Compound; Symmetry; Case; Theory; Calculated smallest direct gap [eV]; measured
orthorhombic HfTi2SiO8; Imm2, #44; lattice parameters set to HfTi2GeO8 values; DSH; 4.125; -
CdZn3Ge2O8; R-3m; on the lattice of CdZn3Sn2O8; DFT-HSE06; 2.304; -
bixbyite indium oxide; -; -; GW (G0W0 from r2SCAN); 1.994; band gap = 2.7 eV (cubic bixbyite, single crystal, photoemission)
Be2Cd2Se3S; Cm; on the lattice of Be2Zn2Se3S; DFT-HSE06; 2.972; -